Calculated properties

crystal & space group & functional & remark & energy of formation [eV per atom] & measured \\
\hline
tetragonal B$_2$CCeRh$_2$ & I4/mmm, #139 & PET-OMat-S (machine-learned potential) & - & -0.64 & - \\
monoclinic AsBa$_2$BiH$_2$Mg$_2$ & P2$_1$/m, #11 & MS-PBEl & - & -0.76 & - \\
rhombohedral BiGaSnTe & R3m, #160 & r2SCAN+D3(BJ) & - & -0.13 & - \\
rhombohedral BrHSZr & R3m, #160 & PET-OMat-S+D3(BJ) (machine-learned potential) & - & -1.41 & - \\
Mn2FeSn & Cmcm & DFT (PBEsol) & - & 0.05 & - \\
monoclinic AsS$_4$SeZr$_4$ & Cm, #8 & DFT (PBEsol) & - & -1.51 & - \\
tetragonal Br$_3$Cs$_2$F$_2$I & I4mm, #107 & DFT (PBEsol) & - & -1.52 & - \\
monoclinic AlAuS$_2$ & P2/c, #13 & optPBE-vdW & doubtful: it includes the strain energy of another functional's geometry & -0.82 & - \\
hexagonal CeSn & P6$_3$/mmc, #194 & HSE06 hybrid DFT & doubtful: it includes the strain energy of another functional's geometry & -0.36 & - \\
tetragonal HfNi$_{12}$Sb$_2$Zr & I4/mmm, #139 & TM & doubtful: it includes the strain energy of another functional's geometry & -0.35 & - \\
PtIn5 & I4/mcm & rev-vdW-DF2 & doubtful: it includes the strain energy of another functional's geometry & -0.16 & - \\
Sr2LaTe3 & P-3m1 & vdW-DF & doubtful: it includes the strain energy of another functional's geometry & -1.79 & - \\
hexagonal NiSi$_2$Y$_6$ & P-62m, #189 & DFT (PBEsol) & - & -0.47 & - \\
MgLu2Ge2 & P4/mbm & PET-OMAD-S (machine-learned potential) & - & -0.75 & - \\
hexagonal Cu$_3$Pt & P6$_3$/mmc, #194 & DFT (PBEsol) & - & -0.11 & Cu3Pt (Pm-3m): formation enthalpy = -43.2 kJ/mol \\
hexagonal FeMn$_5$ & P-6m2, #187 & WC & doubtful: it includes the strain energy of another functional's geometry & 0.05 & - \\
triclinic Bi$_4$Br$_2$Ca$_4$ClIO$_8$ & P1, #1 & optB88-vdW & doubtful: it includes the strain energy of another functional's geometry & -2.30 & - \\
monoclinic Hf$_5$N$_4$O$_6$Zr & Cm, #8 & DFT (PBEsol) & - & -2.75 & - \\
Ti4CuAl3 & R3m & DFT (PBEsol) & - & -0.12 & - \\
monoclinic FeIr$_4$Rh$_3$ & C2/m, #12 & PET-OMat-S (machine-learned potential) & - & -0.03 & - \\
HfPd2Au & P4/mmm & r2SCAN+SOC & doubtful: it includes the strain energy of another functional's geometry & -0.68 & - \\
Mn2Pd3Au6 & C2/m & OFR2 & doubtful: it includes the strain energy of another functional's geometry & -0.19 & - \\
Ru3Rh & Imm2 & HSE06 hybrid DFT & doubtful: it includes the strain energy of another functional's geometry & 0.03 & - \\
ZnIn2S4 & P-42m & DFT-LDA & - & -0.73 & - \\